compound & symmetry & system & method & result & measured \\
\hline
GaInCr$_{2}$O$_{8}$ & P$\bar{3}$m1 & - & HSE06 hybrid DFT & computed min. direct gap 2.143 eV; directionally averaged hole effective mass (harmonic mean) 1.582 mₑ & - \\
CoRu$_{2}$Sb & Fm$\bar{3}$m & +3% biaxial strain in (111), no Poisson relaxation & v2-sregTM & average DOS within approximately ±0.2 eV of the Fermi level 0.711 states/eV per atom; average band velocity magnitude at E$_{F}$ 2.896 10⁵ m/s; spin polarization near E$_{F}$ 58.98 %; largest atomic spin magnetic moment 1.792 μB & - \\
Ru$_{3}$Co$_{3}$Ni$_{2}$ & Immm & - & DFT (PBEsol) & average DOS within approximately ±0.2 eV of the Fermi level 1.390 states/eV per atom; spin polarization near E$_{F}$ -11.31 %; G$_{VRH}$ 144.3 GPa; aggregate Young's modulus Y (VRH) 368.0 GPa; largest atomic spin magnetic moment 0.927 μB; isotropic Poisson ratio (VRH) 0.275 & - \\
Na$_{3}$AuS$_{2}$ & R32 & - & MACE-MPA-0 (machine-learned potential) & V/N 31 Å^3/atom & Na3AuS2 (R-3c): volume 23.31 Å³/atom (diffraction) \\